{"formula": "trigonal H₂As₂ZrO₆", "sg": "P3̄", "xc": "SevenNet-0+D3(BJ) (machine-learned potential)", "compression modulus [GPa]": 12}
{"formula": "tetragonal ordered Nb₀.₇₅Ta₀.₂₅Mo", "sg": "P4/mmm", "xc": "PBEsol", "compression modulus [GPa]": 236}
{"formula": "Sc2AsSe", "sg": "P63/mmc", "xc": "PBEsol", "compression modulus [GPa]": 91}
{"formula": "Nb2Ru", "sg": "I4/mmm", "xc": "r2SCAN", "compression modulus [GPa]": 228}
{"formula": "CoGeN2", "sg": "P63/mmc", "xc": "vdW-DF2", "compression modulus [GPa]": 143}
{"formula": "monoclinic W₂TiMoSi₄", "sg": "Pm", "xc": "MACE-MPA-0 (machine-learned potential)", "compression modulus [GPa]": 199}
{"formula": "monoclinic As₂Te₂Se", "sg": "P2₁/m", "xc": "PBEsol", "compression modulus [GPa]": 23}
{"formula": "Hf3CP2", "sg": "Immm", "xc": "PBEsol", "compression modulus [GPa]": 171}
{"formula": "Cd2SnPbAs4", "sg": "I-42m", "xc": "PET-MAD-S 1.6 (machine-learned potential)", "compression modulus [GPa]": 52}
{"formula": "tetragonal Sc₂RuIr", "sg": "P4/mmm", "xc": "PBEsol", "compression modulus [GPa]": 171}
{"formula": "Cu2Sc2SO3", "sg": "Cm", "xc": "PBEsol", "compression modulus [GPa]": 102}
{"formula": "Be2CdZnTe4", "sg": "I-4", "xc": "PET-OMAD-S (machine-learned potential)", "compression modulus [GPa]": 51}
{"formula": "tetragonal Ni₂Cu₂Al", "sg": "I4/mmm", "xc": "r2SCAN", "compression modulus [GPa]": 179}
{"formula": "orthorhombic PtTiCu₂", "sg": "Cmmm", "xc": "PET-OMat-S (machine-learned potential)", "compression modulus [GPa]": 158}
{"formula": "cubic CaIn₂O₄ (calcium indium oxide)", "sg": "Fd3̄m", "xc": "SevenNet-l3i5+D3(BJ) (machine-learned potential)", "compression modulus [GPa]": 121}
{"formula": "cubic PtGaSi", "sg": "F4̄3m", "xc": "PBEsol", "compression modulus [GPa]": 148}
{"formula": "tetragonal Au₂AgAl", "sg": "P4/mmm", "xc": "PBEsol", "compression modulus [GPa]": 141}
{"formula": "rhombohedral Ti₂GaC", "sg": "R3̄m", "xc": "PBEsol", "compression modulus [GPa]": 148}
{"formula": "tetragonal Sr₃BeN₂O", "sg": "P4/mmm", "xc": "PBEsol", "compression modulus [GPa]": 82}
{"formula": "rhombohedral K₃AuS₂", "sg": "R3̄c", "xc": "PET-OMAD-S (machine-learned potential)", "compression modulus [GPa]": 21}
{"formula": "α-anhydrous magnesium sulfate", "xc": "r2SCAN", "compression modulus [GPa]": 80, "observed": "bulk modulus = 64.11 GPa (neutron powder diffraction to 6.4 GPa at room temperature)"}
{"formula": "trigonal Pb₂SnS₂Se", "sg": "P3m1", "xc": "PBEsol", "compression modulus [GPa]": 58}
{"formula": "L12 VPd₃", "xc": "PBEsol", "compression modulus [GPa]": 212, "observed": "VPd3 (I4/mmm): bulk modulus = 180.3 GPa (ultrasonic sound velocities at 10 MHz)"}
{"formula": "hexagonal InYO₂", "sg": "P6₃/mmc", "xc": "PBEsol", "compression modulus [GPa]": 111}
{"formula": "monoclinic Ba₂Ag₂S₂Se", "sg": "C2/m", "xc": "SevenNet-l3i5 (machine-learned potential)", "compression modulus [GPa]": 42}
{"formula": "tetragonal WPt₂Cu", "sg": "P4/mmm", "xc": "PBEsol", "compression modulus [GPa]": 258}
{"formula": "tetragonal Ta₃Nb₂Rh", "sg": "P4/mmm", "xc": "SevenNet-l3i5 (machine-learned potential)", "compression modulus [GPa]": 210}
{"formula": "rhombohedral BaAuH₃", "sg": "R3m", "xc": "PBEsol", "compression modulus [GPa]": 31}
{"formula": "tetragonal Ni₂CuAl", "sg": "P4/mmm", "xc": "r2SCAN", "compression modulus [GPa]": 187}
{"formula": "orthorhombic CaLaPt₄", "sg": "Immm", "xc": "PBEsol", "compression modulus [GPa]": 108}
{"formula": "cubic CaAg₅", "sg": "F4̄3m", "xc": "PBEsol", "compression modulus [GPa]": 85}
{"formula": "cubic ZrCu₂Ga", "sg": "Fm3̄m", "xc": "PET-OMAD-S (machine-learned potential)", "compression modulus [GPa]": 128}